Relaxed structures from a DFT study of interstitial H in PbZrO3 (Pbam)

They can include metastable forms and reference structures, such as a clean host or a free molecule. Learned potentials proposed many of the starting structures, and made any amorphous part.

A periodic cell (HO48Pb16Zr16, charge +1), relaxed in HSE06 with forces of up to 0.28 eV/Å left:
81
Lattice="-5.9157 0 8.2202 5.9157 0 8.2202 0 11.8259 0" pbc="T T T"
O 0.21 2.813 1.835
O -0.203 9.011 1.833
O 0 -0.001 2.417
O -0.002 5.91 2.371
H 0.016 5.928 3.332
Pb 1.119 1.453 4.103
O -1.338 1.796 4.109
O 1.647 4.109 4.101
Pb -1.929 4.322 4.14
O -1.642 7.718 4.102
O 1.341 10.03 4.11
Pb -1.117 10.376 4.106
Pb 1.935 7.517 4.16
O 0.003 0.001 5.793
O -2.972 5.911 5.824
O 2.983 5.909 5.826
O 0.005 5.917 6.008
O -2.956 11.824 6.033
O 2.963 11.824 6.033
Zr 4.366 1.464 6.145
Zr 1.416 4.45 6.136
Zr -1.413 7.377 6.138
Zr -4.362 10.363 6.146
Zr -1.542 1.446 6.17
Zr 1.543 10.383 6.171
O 0.173 2.841 6.392
O -2.767 3.098 6.367
O 3.141 3.088 6.396
O -3.144 8.732 6.392
O 2.761 8.72 6.358
O -0.174 8.989 6.391
O -1.176 1.167 8.214
O 4.734 1.178 8.215
Pb -4.752 1.512 8.193
Pb 1.175 1.572 8.214
Pb 4.102 4.337 8.213
Pb -1.742 4.387 8.155
O 1.759 4.74 8.21
O -4.173 4.753 8.223
O -1.756 7.089 8.211
O 4.175 7.076 8.224
Pb 1.744 7.44 8.16
Pb -4.1 7.486 8.22
Pb -1.173 10.255 8.219
Pb 4.756 10.316 8.197
O -4.731 10.649 8.214
O 1.18 10.659 8.213
O 0.185 2.829 10.037
O -2.759 3.076 10.008
O 2.765 8.755 10.008
O -0.178 8.995 10.035
O 3.144 3.09 10.062
O -3.137 8.742 10.061
Zr -1.525 1.44 10.274
Zr 4.372 1.456 10.272
Zr -4.363 4.336 10.255
Zr 1.407 4.462 10.263
Zr -1.406 7.366 10.265
Zr 4.366 7.492 10.258
Zr -4.368 10.371 10.272
Zr 1.528 10.387 10.275
O -2.965 0.01 10.395
O 0 5.912 10.41
O 2.964 11.821 10.396
O 0 -0.001 10.634
O -2.931 5.896 10.615
O 2.931 5.932 10.62
Pb 1.115 1.483 12.339
O -1.324 1.814 12.322
O 1.624 4.101 12.331
O -1.621 7.724 12.333
O 1.326 10.012 12.323
Pb -1.112 10.346 12.344
Pb -1.794 4.511 12.372
Pb 1.794 7.319 12.382
O 0.003 0.001 14.032
O 0.007 5.917 14.211
Zr 1.398 4.447 14.403
Zr -1.391 7.377 14.407
O 0.18 2.824 14.596
O -0.181 9.006 14.596

A periodic cell (HO48Pb16Zr16, net moment 1 μB), relaxed in HSE06 with forces of up to 0.34 eV/Å left:
81
Lattice="-5.9157 0 8.2202 5.9157 0 8.2202 0 11.8259 0" pbc="T T T"
O 0.216 2.813 1.829
O -0.217 9.021 1.822
O 0.004 5.92 2.288
O 0.003 0.005 2.376
H 0.004 5.914 3.263
Pb 1.113 1.482 4.101
O -1.289 1.785 4.109
O 1.585 4.122 4.104
Pb -1.898 4.329 4.15
Pb 1.894 7.51 4.133
O -1.574 7.7 4.101
O 1.288 10.043 4.106
Pb -1.112 10.35 4.097
O -2.973 5.915 5.815
O 2.97 5.916 5.82
O -0.002 11.821 5.829
O -2.966 0.007 6.026
O 2.964 0 6.028
Zr 4.368 1.467 6.148
Zr 1.426 4.457 6.141
Zr -1.42 7.368 6.136
Zr -4.365 10.36 6.144
Zr -1.539 1.442 6.173
O -0.011 5.896 6.229
Zr 1.543 10.385 6.168
O -2.751 3.103 6.329
O 2.762 8.729 6.33
O 0.186 2.835 6.403
O 3.156 3.097 6.354
O -3.146 8.733 6.35
O -0.174 8.981 6.402
Pb -1.699 4.417 8.138
Pb 1.711 7.411 8.135
O -1.185 1.175 8.214
O 4.722 1.198 8.211
Pb -4.749 1.522 8.209
Pb 1.173 1.576 8.216
Pb 4.133 4.362 8.237
O -4.131 4.74 8.224
O 1.812 4.724 8.215
O -1.808 7.104 8.215
O 4.132 7.086 8.224
Pb -4.131 7.478 8.236
Pb -1.173 10.25 8.203
Pb 4.753 10.303 8.198
O -4.718 10.636 8.21
O 1.188 10.649 8.212
O 0.186 2.833 10.014
O 2.755 8.76 10.044
O -0.194 9.005 10.02
O -2.758 3.065 10.05
O 3.15 3.088 10.088
O -3.154 8.736 10.096
Zr -1.52 1.442 10.275
Zr 4.371 1.454 10.271
Zr -4.347 4.343 10.255
Zr 1.415 4.462 10.27
O 0.004 5.916 10.305
Zr -1.413 7.365 10.269
Zr 4.35 7.486 10.256
Zr -4.371 10.378 10.268
Zr 1.524 10.387 10.268
O -2.955 0.002 10.399
O 2.963 11.822 10.398
O 0.004 0.005 10.626
O -2.928 5.891 10.625
O 2.937 5.931 10.621
O -1.294 1.822 12.323
O 1.522 4.154 12.33
O -1.502 7.668 12.335
O 1.297 10.004 12.319
Pb -1.109 10.324 12.338
Pb 1.111 1.5 12.358
Pb -1.772 4.498 12.383
Pb 1.77 7.338 12.37
O 0 11.823 14.028
O -0.002 5.906 14.323
Zr 1.407 4.451 14.403
Zr -1.402 7.376 14.4
O 0.202 2.808 14.604
O -0.187 9.009 14.611

A periodic cell (HO48Pb16Zr16, charge -1), relaxed in HSE06:
81
Lattice="-5.9157 0 8.2202 5.9157 0 8.2202 0 11.8259 0" pbc="T T T"
O -0.148 8.933 1.808
O 0.189 2.779 1.924
Zr 1.393 4.438 2.077
Zr -1.419 7.371 2.065
O -0.045 5.865 2.19
O -0.108 11.722 2.335
O -1.448 1.709 4.076
Pb -1.893 4.437 4.105
O -1.618 7.675 4.132
O 1.284 10.027 4.105
Pb -1.12 10.398 4.11
Pb 1.124 1.636 4.186
O 1.642 4.103 4.16
Pb 1.85 7.358 4.151
O 2.933 5.906 5.749
O -2.987 5.897 5.811
O -0.09 11.741 5.847
O -2.998 0.006 6.107
O 2.869 0.042 6.081
Zr -1.573 1.456 6.143
O 0.227 2.701 6.08
Zr -4.388 10.368 6.15
Zr 4.354 1.43 6.174
O -0.019 5.856 6.171
Zr -1.425 7.359 6.175
Zr 1.524 10.361 6.159
O -2.78 3.099 6.324
Zr 1.417 4.432 6.322
O 2.777 8.735 6.299
O -3.139 8.744 6.407
O -0.182 8.945 6.41
O 3.119 3.081 6.506
O 4.77 1.189 8.219
O -1.199 1.369 8.219
Pb -4.741 1.538 8.216
Pb 1.148 1.599 8.218
H 0.554 3.683 8.219
Pb -1.827 4.369 8.216
Pb 4.271 4.385 8.217
O -4.244 4.631 8.218
O 2.127 5.146 8.219
O -1.821 7.065 8.218
O 4.177 7.165 8.218
Pb -4.16 7.516 8.221
Pb 1.776 7.501 8.22
Pb -1.153 10.247 8.22
Pb 4.769 10.242 8.221
O -4.745 10.627 8.218
O 1.192 10.567 8.218
O 3.123 3.086 9.932
O -3.135 8.749 10.028
O -0.178 8.942 10.024
O -2.774 3.104 10.114
Zr 1.415 4.431 10.114
O 2.782 8.74 10.136
O -3.001 0.009 10.329
Zr 4.354 1.429 10.262
Zr -1.573 1.455 10.294
O -0.024 5.852 10.265
Zr -1.425 7.359 10.263
Zr -4.388 10.369 10.287
Zr 1.524 10.36 10.279
O 2.863 0.047 10.355
O 0.231 2.697 10.356
O -2.992 5.902 10.625
O -0.093 11.74 10.591
O 2.929 5.909 10.688
Pb 1.125 1.632 12.249
O 1.642 4.103 12.275
Pb -1.892 4.437 12.322
Pb 1.849 7.356 12.296
O -1.619 7.675 12.305
O 1.283 10.026 12.332
Pb -1.121 10.399 12.332
O -1.449 1.71 12.361
O -0.105 11.725 14.099
O -0.038 5.872 14.244
Zr 1.393 4.436 14.358
Zr -1.417 7.37 14.373
O 0.186 2.781 14.515
O -0.152 8.938 14.627

A periodic cell (HO48Pb16Zr16, charge -2, net moment 1 μB), relaxed in HSE06:
81
Lattice="-5.9157 0 8.2202 5.9157 0 8.2202 0 11.8259 0" pbc="T T T"
O -0.144 8.918 1.763
O 0.174 2.787 1.922
Zr 1.397 4.422 2.054
O -0.047 5.856 2.106
Zr -1.415 7.334 2.07
O -0.083 11.774 2.361
O 1.564 4.202 4.125
Pb 1.856 7.312 4.079
O -1.667 7.675 4.104
O 1.323 10.035 4.094
Pb 1.042 1.499 4.234
O -1.342 1.781 4.175
Pb -1.824 4.182 4.166
Pb -1.134 10.392 4.224
O -0.045 11.785 5.755
O -3.068 6.012 5.903
O 2.843 6.011 5.906
O 2.85 0.072 6.026
O -2.973 0.009 6.15
Zr 4.365 1.434 6.126
O -2.712 3.205 6.115
O -0.063 5.842 6.083
O 3.184 3.143 6.237
Zr 1.426 4.458 6.165
Zr -1.421 7.324 6.16
Zr 1.545 10.331 6.153
Zr -4.38 10.369 6.154
O -0.175 8.985 6.287
Zr -1.552 1.477 6.416
O 0.261 2.744 6.361
O -3.128 8.782 6.374
O 2.834 8.794 6.421
O -0.752 0.753 8.218
Pb 1.401 1.443 8.215
O 4.468 1.369 8.219
Pb -4.775 1.473 8.219
H -2.641 1.89 8.216
Pb -1.754 4.197 8.216
Pb 4.164 4.274 8.217
O -4.179 4.413 8.219
O 1.811 4.629 8.219
O 4.141 7.074 8.219
O -1.697 7.323 8.22
Pb 1.853 7.443 8.221
Pb -4.087 7.517 8.22
Pb -1.192 10.148 8.219
Pb 4.757 10.154 8.219
O -4.73 10.594 8.218
O 1.235 10.56 8.218
Zr -1.553 1.479 10.019
O 2.836 8.796 10.014
O 0.261 2.742 10.075
O -3.127 8.783 10.067
O -0.173 8.984 10.15
O 3.184 3.144 10.201
O -2.975 0.01 10.288
Zr 4.364 1.435 10.31
O -2.711 3.206 10.322
Zr 1.426 4.457 10.271
Zr -1.421 7.324 10.279
Zr 1.545 10.331 10.283
Zr -4.38 10.37 10.282
O 2.85 0.073 10.411
O -0.066 5.838 10.351
O -3.069 6.013 10.535
O 2.839 6.015 10.531
O -0.046 11.785 10.682
Pb 1.042 1.5 12.2
Pb -1.134 10.395 12.212
O -1.341 1.78 12.262
Pb -1.825 4.183 12.27
O 1.562 4.204 12.312
O -1.665 7.675 12.334
O 1.325 10.036 12.343
Pb 1.854 7.31 12.361
O -0.084 11.773 14.078
O -0.046 5.856 14.332
Zr 1.396 4.422 14.382
Zr -1.414 7.334 14.369
O 0.174 2.786 14.518
O -0.144 8.919 14.674

A periodic cell (HO48Pb16Zr16, charge -3), relaxed in HSE06 with forces of up to 0.12 eV/Å left:
81
Lattice="-5.9157 0 8.2202 5.9157 0 8.2202 0 11.8259 0" pbc="T T T"
O 0.072 0.009 1.787
O 0.157 2.846 2
Zr -1.413 7.315 2.03
O -0.272 9.049 1.988
O 0.059 5.958 2.188
O -1.297 1.476 4.11
Pb 1.26 1.777 4.114
O 1.63 4.123 4.109
Pb -1.864 4.386 4.108
Pb 1.86 7.308 4.112
O -1.609 7.731 4.109
Pb -1.199 10.063 4.117
O 1.165 10.235 4.11
O -2.885 5.869 5.752
O 2.989 5.863 5.817
O 0.061 5.96 6.03
O 3.121 11.672 5.98
Zr -4.405 10.375 6.146
Zr 1.58 10.384 6.143
Zr -1.554 1.423 6.151
O 0.153 2.851 6.218
Zr 1.448 4.451 6.212
Zr -1.412 7.312 6.19
O -3.198 8.644 6.226
O 2.714 8.652 6.192
O -0.278 9.053 6.223
O -2.81 3.026 6.31
O -2.763 11.625 6.333
O 0.073 0.011 6.425
O 3.108 3.067 6.399
Pb -1.163 10.415 8.021
Pb 4.203 3.989 8.142
Pb -4.858 1.526 8.161
O 4.617 1.573 8.163
O -4.194 4.647 8.207
O 1.714 4.646 8.233
O -1.754 7.313 8.218
O 4.162 7.304 8.219
Pb -4.141 7.689 8.226
Pb 1.779 7.682 8.214
O -4.5 10.13 8.246
O 1.398 10.131 8.191
Pb 1.063 1.527 8.291
O -1.297 1.574 8.277
Pb -1.72 3.994 8.293
Pb 4.737 10.426 8.429
O -2.804 3.067 10.036
O 0.198 0.128 10.088
O 0.127 2.955 10.13
O 3.112 3.032 10.126
O 3.156 11.619 10.088
Zr -4.469 4.454 10.229
O 2.724 8.65 10.2
Zr 4.357 1.425 10.29
Zr 1.443 4.512 10.252
Zr -1.383 7.394 10.277
O -3.2 8.652 10.251
O -0.189 9.027 10.254
Zr -4.338 10.38 10.297
Zr 1.512 10.37 10.297
O 0.07 5.986 10.365
O -2.801 11.677 10.455
Zr -1.439 1.45 10.558
O -2.926 5.862 10.621
O 3.027 5.87 10.683
H -0.788 0.32 12.328
Pb 1.188 1.667 12.309
O -2.303 2.039 12.327
O 1.64 4.104 12.33
Pb -1.822 4.486 12.327
O -1.615 7.507 12.329
Pb 1.833 7.504 12.344
O 1.471 10.244 12.329
Pb -1.529 10.274 12.344
Zr -1.428 1.455 14.094
O 0.079 5.995 14.291
Zr 1.441 4.507 14.409
Zr -1.382 7.392 14.383
O -0.192 9.028 14.397
O 0.112 2.972 14.545
O 0.195 0.126 14.576

A periodic cell (HO48Pb16Zr16, net moment 1 μB), relaxed in HSE06 with forces of up to 0.24 eV/Å left:
81
Lattice="-5.9157 0 8.2202 5.9157 0 8.2202 0 11.8259 0" pbc="T T T"
O 0.204 2.83 1.823
O -0.228 9.029 1.848
O 0.07 5.986 2.229
O 0.022 0.01 2.409
H -0.195 5.683 3.124
Pb 1.112 1.458 4.087
O -1.286 1.771 4.119
O 1.637 4.131 4.099
Pb -1.858 4.31 4.134
Pb 1.911 7.472 4.102
O -1.643 7.728 4.11
O 1.321 10.029 4.111
Pb -1.115 10.363 4.126
O 0.041 0.023 5.813
O -2.93 5.874 5.831
O 3.015 5.89 5.857
O -2.916 11.778 6.029
O 3.009 11.788 6.033
Zr 1.435 4.459 6.122
Zr -1.409 7.374 6.139
Zr -1.542 1.442 6.184
Zr 4.371 1.47 6.161
O 0.101 6.014 6.198
Zr -4.366 10.358 6.154
Zr 1.556 10.371 6.172
O -3.196 8.691 6.323
O 2.739 8.702 6.321
O 0.132 2.886 6.429
O 3.123 3.067 6.399
O -0.209 9.025 6.368
O -2.84 3.005 6.486
Pb 1.681 7.342 8.118
O -1.165 1.105 8.22
O 4.719 1.149 8.219
Pb -4.732 1.569 8.194
Pb 1.182 1.607 8.208
Pb -1.731 4.38 8.167
Pb 4.117 4.372 8.225
O -4.153 4.787 8.233
O 1.801 4.76 8.209
O 4.126 7.104 8.236
O -1.803 7.167 8.199
Pb -4.14 7.425 8.21
Pb -1.175 10.263 8.203
Pb 4.747 10.318 8.212
O -4.727 10.614 8.213
O 1.18 10.641 8.219
O 0.156 2.855 9.953
O -2.764 3.049 9.99
O 3.108 3.057 10.073
O -3.174 8.714 10.127
O 2.738 8.736 10.084
O -0.218 9.049 10.064
O 0.035 5.977 10.222
Zr -1.513 1.433 10.269
Zr 4.371 1.456 10.268
Zr -4.338 4.354 10.258
Zr 1.408 4.471 10.3
Zr -1.41 7.382 10.251
Zr 4.355 7.501 10.259
Zr -4.367 10.365 10.273
Zr 1.53 10.377 10.272
O -2.934 11.81 10.402
O 2.986 11.8 10.405
O -2.89 5.879 10.585
O 0.041 0.045 10.667
O 2.977 5.879 10.656
Pb 1.115 1.498 12.34
O -1.297 1.863 12.324
O 1.106 4.249 12.326
O -1.584 7.67 12.33
O 1.309 10.003 12.327
Pb -1.674 4.465 12.38
Pb 1.81 7.375 12.405
Pb -1.111 10.303 12.354
O 0.043 0.045 14.009
Zr 1.418 4.446 14.367
O 0.047 5.978 14.372
Zr -1.41 7.379 14.414
O -0.229 9.055 14.572
O 0.153 2.848 14.674

A periodic cell (HO48Pb16Zr16, charge +1), relaxed in DD-RSH-CAM with forces of up to 0.57 eV/Å left:
81
Lattice="-5.9157 0 8.2202 5.9157 0 8.2202 0 11.8259 0" pbc="T T T"
O 0.234 2.807 1.881
O -0.228 9.017 1.878
O 0.001 -0.001 2.378
O 0 5.912 2.357
H 0.015 5.926 3.303
Pb 1.082 1.523 4.094
O -1.316 1.786 4.109
O 1.667 4.133 4.106
Pb -1.932 4.256 4.136
O -1.663 7.694 4.107
O 1.319 10.04 4.109
Pb -1.081 10.307 4.1
Pb 1.937 7.582 4.16
O 0.003 0.001 5.832
O -2.976 5.92 5.87
O 2.984 5.902 5.872
O 0.005 5.917 6.033
O 2.962 0.001 6.053
Zr 4.364 1.44 6.144
Zr 1.413 4.474 6.145
Zr -1.409 7.352 6.147
Zr -4.36 10.388 6.145
O -2.955 11.823 6.053
Zr -1.542 1.415 6.168
Zr 1.544 10.416 6.17
O 0.195 2.84 6.349
O -2.742 3.098 6.316
O -3.17 8.727 6.347
O 2.737 8.723 6.308
O -0.195 8.989 6.346
O 3.168 3.095 6.352
Pb -1.779 4.286 8.149
O -1.196 1.302 8.213
O 4.718 1.295 8.216
Pb -4.799 1.596 8.19
Pb 1.131 1.667 8.227
Pb 4.071 4.262 8.22
O -4.169 4.632 8.213
O 1.752 4.614 8.214
O -1.75 7.215 8.215
O 4.171 7.197 8.213
Pb 1.78 7.543 8.153
Pb -4.069 7.562 8.224
Pb -1.128 10.16 8.231
Pb 4.803 10.23 8.193
O -4.715 10.532 8.214
O 1.2 10.524 8.212
O 0.206 2.831 10.085
O -2.752 3.077 10.057
O 3.168 3.089 10.107
O -3.162 8.741 10.103
O 2.757 8.752 10.058
O -0.201 8.994 10.082
Zr -1.53 1.422 10.276
Zr 4.366 1.428 10.271
Zr -4.355 4.353 10.255
Zr 1.409 4.493 10.272
Zr -1.408 7.337 10.274
Zr 4.357 7.474 10.257
Zr -4.363 10.397 10.271
Zr 1.532 10.404 10.277
O -2.964 0.01 10.375
O 0 5.913 10.391
O 2.963 11.819 10.376
O 0.001 0 10.569
O -2.928 5.889 10.559
O 2.932 5.936 10.564
Pb 1.073 1.554 12.332
O -1.303 1.786 12.324
O 1.647 4.121 12.33
O -1.644 7.704 12.332
O 1.305 10.041 12.324
Pb -1.071 10.276 12.341
Pb -1.836 4.452 12.397
Pb 1.837 7.38 12.411
O 0.002 0 14.093
O 0.006 5.916 14.233
Zr 1.4 4.471 14.392
Zr -1.395 7.353 14.394
O 0.207 2.821 14.55
O -0.207 9.007 14.548

A periodic cell (HO48Pb16Zr16, net moment 1 μB), relaxed in DD-RSH-CAM with forces of up to 0.39 eV/Å left:
81
Lattice="-5.9157 0 8.2202 5.9157 0 8.2202 0 11.8259 0" pbc="T T T"
O 0.239 2.808 1.877
O -0.237 9.023 1.872
O 0.003 0.003 2.32
O 0.004 5.915 2.312
H 0.002 5.907 3.269
Pb 1.087 1.563 4.093
O -1.274 1.768 4.108
O 1.609 4.153 4.108
Pb -1.915 4.252 4.146
Pb 1.912 7.589 4.127
O -1.594 7.667 4.108
O 1.273 10.059 4.106
Pb -1.086 10.27 4.088
O -2.973 5.916 5.87
O 2.975 5.912 5.876
O -0.002 11.822 5.881
O -2.964 0.002 6.046
O 2.962 0.004 6.048
Zr 4.367 1.442 6.147
Zr -1.414 7.343 6.146
Zr -4.366 10.385 6.142
Zr -1.537 1.408 6.167
Zr 1.419 4.484 6.15
O -0.005 5.904 6.168
Zr 1.54 10.419 6.165
O -2.728 3.102 6.265
O 3.183 3.108 6.287
O -3.176 8.723 6.288
O 2.735 8.729 6.272
O 0.205 2.836 6.358
O -0.196 8.984 6.358
Pb -1.752 4.287 8.123
Pb 1.761 7.54 8.125
O -1.215 1.326 8.212
O 4.694 1.341 8.212
Pb -4.797 1.601 8.208
Pb 1.132 1.665 8.233
Pb 4.089 4.258 8.243
O -4.14 4.605 8.213
O 1.785 4.589 8.216
O -1.781 7.237 8.218
O 4.142 7.221 8.213
Pb -4.087 7.582 8.245
Pb -1.132 10.162 8.216
Pb 4.799 10.222 8.194
O -4.691 10.492 8.213
O 1.219 10.5 8.211
O 0.207 2.832 10.069
O -2.75 3.076 10.111
O 3.173 3.088 10.143
O 2.75 8.748 10.113
O -0.214 9.003 10.075
O -3.174 8.735 10.161
Zr -1.523 1.428 10.278
Zr 4.367 1.425 10.274
Zr -4.344 4.367 10.254
Zr 1.41 4.494 10.276
O 0.003 5.914 10.32
Zr -1.407 7.331 10.273
Zr 4.351 7.46 10.256
Zr -4.366 10.407 10.27
Zr 1.529 10.402 10.271
O -2.956 0.008 10.38
O 2.965 11.816 10.379
O 0.003 0.002 10.549
O -2.933 5.896 10.56
O 2.94 5.927 10.555
O -1.271 1.787 12.325
O 1.582 4.159 12.329
O -1.568 7.666 12.332
O 1.273 10.038 12.321
Pb -1.084 10.257 12.33
Pb 1.085 1.566 12.363
Pb -1.823 4.419 12.414
Pb 1.823 7.418 12.398
O 0.003 0.002 14.101
O -0.001 5.911 14.314
Zr 1.402 4.482 14.392
Zr -1.4 7.35 14.388
O 0.225 2.811 14.549
O -0.213 9.011 14.555

A periodic cell (HO48Pb16Zr16, charge -1), relaxed in DD-RSH-CAM:
81
Lattice="-5.9157 0 8.2202 5.9157 0 8.2202 0 11.8259 0" pbc="T T T"
O -0.186 8.945 1.869
O 0.192 2.785 1.964
Zr 1.382 4.469 2.079
Zr -1.413 7.361 2.067
O -0.045 5.872 2.152
O -0.104 11.725 2.241
O -1.412 1.661 4.07
Pb -1.924 4.441 4.138
O -1.63 7.645 4.132
O 1.257 10.077 4.108
Pb -1.077 10.344 4.111
Pb 1.085 1.717 4.166
O 1.643 4.111 4.157
Pb 1.883 7.429 4.19
O 2.939 5.896 5.747
O -2.967 5.87 5.842
O -0.09 11.744 5.939
O -2.995 0.001 6.122
O 2.896 0.015 6.113
Zr -1.573 1.426 6.124
O 0.214 2.732 6.057
Zr -4.381 10.394 6.145
Zr 4.346 1.404 6.175
O -0.002 5.874 6.173
Zr -1.418 7.337 6.172
O 2.743 8.709 6.215
Zr 1.531 10.382 6.167
O -2.781 3.08 6.279
Zr 1.425 4.448 6.31
O -3.158 8.742 6.346
O -0.202 8.955 6.346
O 3.097 3.065 6.501
O 4.756 1.324 8.219
O -1.236 1.546 8.219
Pb 1.109 1.636 8.219
Pb -4.785 1.668 8.217
H 0.609 3.647 8.219
Pb -1.854 4.185 8.218
Pb 4.231 4.292 8.218
O -4.26 4.475 8.218
O 2.138 5.138 8.219
O -1.796 7.227 8.218
O 4.154 7.268 8.218
Pb 1.801 7.488 8.219
Pb -4.109 7.639 8.22
Pb -1.11 10.16 8.22
Pb 4.824 10.204 8.22
O -4.704 10.434 8.218
O 1.215 10.447 8.218
O 3.099 3.067 9.937
Zr 1.424 4.448 10.127
O -3.155 8.745 10.088
O -0.201 8.953 10.086
O -2.777 3.084 10.16
O 2.745 8.711 10.218
O -2.996 0.002 10.313
O 2.893 0.018 10.323
Zr -1.573 1.424 10.312
Zr 4.346 1.403 10.261
O -0.005 5.872 10.264
Zr -1.419 7.339 10.265
Zr -4.382 10.393 10.292
Zr 1.53 10.38 10.271
O 0.217 2.729 10.379
O -0.091 11.744 10.498
O -2.969 5.871 10.592
O 2.937 5.897 10.69
Pb 1.085 1.713 12.27
O 1.643 4.11 12.279
Pb -1.923 4.439 12.289
Pb 1.883 7.428 12.257
O -1.63 7.644 12.305
O 1.256 10.076 12.328
Pb -1.079 10.343 12.335
O -1.411 1.663 12.367
O -0.103 11.725 14.193
O -0.04 5.875 14.284
Zr 1.383 4.467 14.356
Zr -1.411 7.359 14.371
O 0.191 2.785 14.475
O -0.189 8.947 14.564

A periodic cell (HO48Pb16Zr16, charge -2, net moment 1 μB), relaxed in DD-RSH-CAM:
81
Lattice="-5.9157 0 8.2202 5.9157 0 8.2202 0 11.8259 0" pbc="T T T"
O 0.133 2.851 1.943
O -0.141 8.911 1.95
Zr 1.395 4.446 2.066
O -0.001 5.905 2.088
Zr -1.425 7.314 2.104
O -0.066 11.797 2.178
Pb 1.836 7.504 3.797
Pb -1.816 4.067 4.139
O 1.635 4.331 4.128
O -1.701 7.519 4.129
O 1.299 10.118 4.093
O -1.337 1.728 4.16
Pb -1.111 10.274 4.325
Pb 1.043 1.494 4.368
O -0.053 11.786 5.777
O 2.83 0.082 6.082
Zr 4.375 1.391 6.124
O 3.169 3.106 6.119
O -2.718 3.183 6.087
O -3.074 6.038 6.075
O 0.266 2.721 6.247
Zr 1.452 4.492 6.16
O -0.049 5.834 6.221
Zr -1.403 7.282 6.191
O -3.177 8.757 6.174
O -0.237 9.019 6.179
Zr 1.567 10.33 6.164
Zr -4.412 10.445 6.161
O -2.941 11.815 6.212
O 2.898 5.958 6.33
O 2.828 8.805 6.317
Zr -1.561 1.464 6.421
O -0.742 0.808 8.217
Pb 1.388 1.646 8.216
O 4.396 1.625 8.219
Pb -4.818 1.69 8.221
H -2.654 1.9 8.216
Pb 4.109 4.115 8.214
O -4.218 4.222 8.219
Pb -1.804 4.222 8.216
O 1.707 4.203 8.218
Pb 1.96 7.414 8.218
O 4.287 7.519 8.219
O -1.698 7.552 8.22
Pb -4.095 7.659 8.221
Pb 4.762 9.92 8.219
O -4.628 10.218 8.218
Pb -1.144 10.175 8.22
O 1.193 10.395 8.218
Zr -1.562 1.466 10.013
O 2.896 5.959 10.112
O 2.83 8.808 10.118
O 0.264 2.72 10.19
O -0.052 5.83 10.214
Zr -1.402 7.281 10.248
O -2.943 11.815 10.222
Zr 4.373 1.392 10.313
O 3.166 3.105 10.321
Zr 1.452 4.49 10.276
O -3.177 8.758 10.264
O -0.236 9.019 10.258
Zr 1.568 10.329 10.273
Zr -4.413 10.446 10.275
O 2.83 0.082 10.356
O -2.72 3.182 10.351
O -3.073 6.039 10.362
O -0.054 11.787 10.657
Pb 1.044 1.494 12.065
Pb -1.11 10.277 12.11
O -1.336 1.728 12.278
Pb -1.816 4.066 12.296
O 1.632 4.331 12.309
O -1.701 7.518 12.31
O 1.298 10.121 12.343
Pb 1.836 7.498 12.642
Zr -1.424 7.315 14.333
O -0.064 11.796 14.262
Zr 1.395 4.445 14.371
O -0.001 5.903 14.35
O 0.135 2.849 14.498
O -0.141 8.911 14.486

A periodic cell (HO48Pb16Zr16, charge -3), relaxed in DD-RSH-CAM with forces of up to 0.16 eV/Å left:
81
Lattice="-5.9157 0 8.2202 5.9157 0 8.2202 0 11.8259 0" pbc="T T T"
O 0.034 11.799 1.791
O 0.19 2.841 2.044
Zr -1.407 7.302 2.031
O -0.26 9.025 2.01
O 0.044 5.942 2.157
O -1.312 1.495 4.109
Pb 1.233 1.799 4.112
O 1.667 4.14 4.108
Pb -1.894 4.316 4.106
Pb 1.901 7.312 4.115
O -1.619 7.706 4.11
Pb -1.155 10.018 4.12
O 1.175 10.232 4.109
O -2.906 5.892 5.777
O 2.966 5.9 5.837
O 3.104 11.69 5.994
Zr -1.549 1.403 6.14
O 0.048 5.945 6.062
Zr -4.397 10.382 6.14
Zr 1.595 10.404 6.133
O 0.185 2.845 6.172
Zr 1.444 4.459 6.221
Zr -1.406 7.298 6.189
O -3.189 8.681 6.217
O 2.724 8.683 6.204
O -0.264 9.027 6.202
O -2.771 3.049 6.279
O -2.838 11.689 6.318
O 3.16 3.113 6.364
O 0.036 11.8 6.42
Pb -1.085 10.341 8.049
Pb -4.884 1.527 8.104
O 4.621 1.63 8.183
Pb 4.195 3.981 8.156
O -4.186 4.582 8.209
O 1.723 4.579 8.232
O -1.741 7.363 8.216
O 4.175 7.357 8.221
Pb -4.101 7.72 8.244
Pb 1.82 7.714 8.196
O -4.551 10.118 8.25
O 1.357 10.12 8.187
Pb 1.036 1.524 8.346
O -1.292 1.63 8.258
Pb -1.727 3.985 8.277
Pb 4.82 10.356 8.405
O 0.145 0.098 10.047
O -2.753 3.113 10.07
O 3.083 11.682 10.107
O 0.174 2.913 10.151
O 3.151 3.054 10.16
Zr -4.472 4.463 10.22
Zr 1.444 4.52 10.243
O -3.188 8.685 10.234
O 2.731 8.684 10.213
O -0.202 9.022 10.247
Zr 4.363 1.404 10.301
O 0.055 5.969 10.338
Zr -1.381 7.377 10.279
Zr -4.322 10.4 10.306
Zr 1.52 10.378 10.302
O -2.82 11.695 10.438
Zr -1.461 1.442 10.554
O -2.948 5.898 10.6
O 3.008 5.892 10.661
H -0.806 0.322 12.328
Pb 1.169 1.71 12.315
O -2.322 2.012 12.326
O 1.642 4.128 12.33
Pb -1.869 4.414 12.327
O -1.629 7.509 12.329
Pb 1.874 7.492 12.34
Pb -1.448 10.235 12.347
O 1.384 10.269 12.329
Zr -1.45 1.445 14.097
O 0.06 5.975 14.319
Zr 1.443 4.517 14.417
Zr -1.38 7.376 14.381
O -0.204 9.023 14.4
O 0.164 2.926 14.525
O 0.142 0.096 14.617
